## rhombohedral chromium(III) bromide
r2SCAN+U+rVV10 results
remark: without LO-TO splitting
highest zone-center phonon: 306 cm-1
measured: highest zone-centre phonon 278 cm⁻¹ (rhombohedral BiI3 type, single crystal, Raman spectroscopy)